Simulation summary

| compound | symmetry | case | lab value | functional | remark | result |
|---|---|---|---|---|---|---|
| SnSe2 | - | sheet, two layers, parallel, Se over Se | - | HSE06@PBE | - | calculated direct gap E<sub>g</sub>,dir 1.652 eV |
| Mg<sub>2</sub>ZnCdO<sub>4</sub> | P-4m2 | 1 + 1 superlattice | - | PBEsol | - | average electron effective mass 0.24 m0 |
| A15 Nb<sub>3</sub>Au | - | - | volume 17.73 Å³/atom (diffraction) | PBE | - | volume 18.0 Å³/atom |
| TaS<sub>2</sub> | - | isolated sheet | - | LDA | - | average DOS within approximately ±0.2 eV of the Fermi level 0.756 states/eV per atom |
| SnGe3Te2Se2 | Cm | 4 + 4 superlattice | - | PET-OMat-S (machine-learned potential) | - | volume 27.4 Å³/atom |
| NaAgAu<sub>2</sub>O<sub>2</sub> | Cmme | 2 + 2 superlattice | - | AM05 | - | average electron effective mass 1.31 m0 |
| Co<sub>2</sub>PdPtNi<sub>2</sub> | P3m1 | 2 + 2 superlattice | - | PET-OMat-S (machine-learned potential) | - | volume 12.7 Å³/atom |
| SrCaNCl | R3m | - | - | PBE | doubtful | directionally averaged hole effective mass (harmonic mean) 2.691 m0 |